| compound | space group | system | theory | remark | result | experiment |
|---|---|---|---|---|---|---|
| InGaSSe | R3m | sheet, 2 layers | PBE+D3(BJ) | - | cleavage energy E_cl 0.3 J/m² | - |
| Mo3InTe3 | P63/m | (0001) surface, 4.6 Å film | HSEsol | doubtful: the step to a band edge, which was taken from another method's bands, may not hold here | calculated VBM–CBM gap 0.0 eV | bulk Mo3InTe3 (P63/m): band gap 0 eV (a metal, no gap) |
| MoAl5 | P6322 | - | PET-OMat-S (machine-learned potential) | - | cell volume per atom 15 Å^3/atom | volume 15.43 Å³/atom (diffraction) |
| BiSbSeTe2 | - | Te_{Sb}[0] center in a sheet, 20-atom cell | GGA-PBEsol | - | thickness excluding van der Waals radii 7.167 Å; average outward displacement of the defect's nearest neighbors 0.101 Å; maximum host-atom displacement 0.352 Å | - |
| HfSe | P-6m2 | - | GGA-PBEsol | - | density of states N(E) averaged over approximately E_F ± 0.2 eV 0.095 states/eV per atom | - |
| PdNiSi2 | P21/m | - | GGA-PBE | - | cell volume per atom 14 Å^3/atom | - |
| TaMoCo3Ni3 | Amm2 | Ta_{Co}[0] center (site 1 of 2), 32-atom cell | r²SCAN | - | density of states N(E) averaged over approximately E_F ± 0.4 eV 0.771 states/eV per atom | - |
| MnFeSSe | Pmm2 | sheet, 1 layer | LDA | doubtful | density of states N(E) averaged over approximately E_F ± 0.2 eV 0.856 states/eV per atom; spin polarization ratio near the Fermi energy -38.72 %; maximum site-projected spin moment 2.147 μ_B | - |